* monoclinic K3CrF6 in P21/c, No. 14: r²SCAN+U formation energy -3.12 eV/atom; vs expt.: K3CrF6 (phase not stated): formation enthalpy -2977 kJ/mol
* cubic ThRhSn in F-43m, No. 216: r2SCAN meta-GGA formation energy -0.85 eV/atom
* orthorhombic ZrGeTe4 in Cmc21, No. 36: DFT (PBE) formation energy -0.52 eV/atom
* rhombohedral MgZr2N2Se2 in R-3m, No. 166: r2SCAN meta-GGA formation energy -1.75 eV/atom
* orthorhombic Sr2CoO2(CO3) in Ima2, No. 46: r2SCAN meta-GGA formation energy -2.25 eV/atom
* KCrSe in Cmcm: r2SCAN meta-GGA formation energy -0.61 eV/atom
* tetragonal BaLuRu4Ge4 in P4/mmm, No. 123: r2SCAN meta-GGA formation energy -0.57 eV/atom
* tetragonal PtBr4 in I41/a, No. 88: r²SCAN+rVV10 formation energy -0.32 eV/atom; vs expt.: PtBr4 (Pbca): formation enthalpy -156.5 kJ/mol (298 K)
* tetragonal EuRhAlH in P4/nmm, No. 129: r2SCAN meta-GGA formation energy -0.66 eV/atom
* tetragonal Th3RhIr2P3 in I41md, No. 109: r2SCAN meta-GGA formation energy -1.42 eV/atom
* tetragonal La2O2Te in I4/mmm, No. 139: r²SCAN+rVV10 formation energy -3.34 eV/atom
* FeCr2Se4 in Fd-3m: r2SCAN meta-GGA formation energy -0.71 eV/atom
* NiMn(AsO4)F in C2/c: r²SCAN+U formation energy -1.80 eV/atom
* hexagonal NaLi2As in P63/mmc, No. 194: DFT (PBE) formation energy -0.54 eV/atom
* orthorhombic ThRuSe3 in Pnma, No. 62: r²SCAN+rVV10 formation energy -1.28 eV/atom
* Au2In3Sb in Pn-3m: r2SCAN meta-GGA formation energy -0.20 eV/atom
* monoclinic NaCaScF6 in C2/c, No. 15: r2SCAN meta-GGA formation energy -3.95 eV/atom
* orthorhombic PbAuF3 in Pnma, No. 62: r2SCAN meta-GGA formation energy -1.74 eV/atom
* Hf2Zr2In in P21/m: r2SCAN meta-GGA formation energy -0.16 eV/atom
* trigonal RbLuS2 in P-3m1, No. 164: r²SCAN+rVV10 formation energy -2.09 eV/atom
* orthorhombic Mn3NiZnGa in Immm, No. 71: r2SCAN meta-GGA formation energy -0.20 eV/atom
* ZnCo2O3 in Cc: r2SCAN meta-GGA formation energy -1.27 eV/atom
* tetragonal Y2MgCo2 in P4/mbm, No. 127: r2SCAN meta-GGA formation energy -0.05 eV/atom
* NaCuO2 in Fd-3m: r2SCAN meta-GGA formation energy -1.09 eV/atom
* BeIn2S4 in Pc, no spin: r2SCAN meta-GGA formation energy -0.86 eV/atom
* MgCl2·2H2O in C2/m: rev-vdW-DF2 formation energy -1.42 eV/atom; vs expt.: formation enthalpy -1280 kJ/mol for MgH4(ClO)2 (298.15 K, solution calorimetry)
* orthorhombic NaMn2O4 in Pnma, No. 62: r2SCAN meta-GGA formation energy -2.09 eV/atom
* half-Heusler VCoGe: r2SCAN meta-GGA formation energy -0.38 eV/atom
* monoclinic NiMnO(PO4) in C2/c, No. 15: r²SCAN+U formation energy -2.10 eV/atom
* orthorhombic WMnBe in Cmcm, No. 63: r2SCAN meta-GGA formation energy -0.05 eV/atom
* monoclinic Rb2CrMoCl6 in C2/c, No. 15: r²SCAN+U+rVV10 formation energy -1.64 eV/atom
* tetragonal NdBi2O4Cl in P4/mmm, No. 123: DFT (PBE) formation energy -1.96 eV/atom